Simulation summary

| Formula | Symmetry | System | measured | Theory | Heat of formation [eV/atom] |
|---|---|---|---|---|---|
| CsRbPt | P63/mmc | - | - | r²SCAN+rVV10 | -0.03 |
| RbIrO3 | Cmcm | - | - | r²SCAN | -1.16 |
| TaScO4 | #30 | - | - | r²SCAN | -3.46 |
| OsNbSb | #216 | - | - | r²SCAN | -0.39 |
| LaCl9 | #143 | - | - | r²SCAN+rVV10 | -1.19 |
| PbHg | #123 | - | - | r²SCAN | 0.04 |
| AgAlI4 | I41/a | - | - | r²SCAN+rVV10 | -0.61 |
| Zr5Sb4 | #193 | - | - | r²SCAN | -0.78 |
| Ga6K2Ge | #175 | - | - | GGA-PBE | 0.12 |
| Zr7Cs14AsF39 | #143 | - | - | r²SCAN | -3.56 |
| Cu2CdSiS4 | Pmn21 | - | - | HSE | -0.66 |
| ZnCuLaAs2 | #156 | - | - | r²SCAN+rVV10 | -0.84 |
| AuLaO2 | #166 | - | - | r²SCAN | -2.37 |
| KBaSb2O6 | Fm-3m | - | - | r²SCAN | -1.97 |
| chalcopyrite ZnGeP2 | I-42d | - | formation enthalpy -96.7 kJ/mol | HSE | -0.28 |
| rock-salt SnAs | Fm-3m | - | - | r²SCAN+rVV10 | -0.09 |
| ScBaTlBr6 | #7 | - | - | r²SCAN+rVV10 | -1.95 |
| LiNi3O4 | I4/mmm | - | - | r²SCAN | -1.33 |
| AuIrTh | #129 | - | - | r²SCAN | -0.86 |
| AuCsBrCl2 | #140 | - | - | r²SCAN+rVV10 | -1.23 |
| Al3AsSe2S | #38 | - | - | r²SCAN+rVV10 | -0.93 |
| GaCoNd2O6 | #148 | spin-paired calculation | - | r²SCAN+U | -2.76 |
| Li4Si | #87 | - | - | r²SCAN | -0.23 |
| AuOCl | #14 | - | - | r²SCAN+rVV10 | -0.27 |
| AcLiH3 | #221 | - | - | r²SCAN | -0.46 |
| In2HSe3I | Cm | - | - | r²SCAN+rVV10 | -0.46 |
| Pb3Sb2 | R-3m | - | - | r²SCAN+rVV10 | -0.04 |
| Mo3InLiO8 | #156 | - | - | r²SCAN+U | -1.99 |
| MoPoO7Te | #156 | - | - | r²SCAN+D4 | -1.45 |
| In2Ru2AcB | #143 | - | - | r²SCAN | -0.23 |
| InBa2O3Br | #129 | - | - | r²SCAN | -2.49 |
| RhHf2 | #140 | - | RhHf2 (Fd-3m): formation enthalpy -201 kJ/mol, or -0.693 eV per atom (give or take 0.016) | r²SCAN+rVV10 | -0.60 |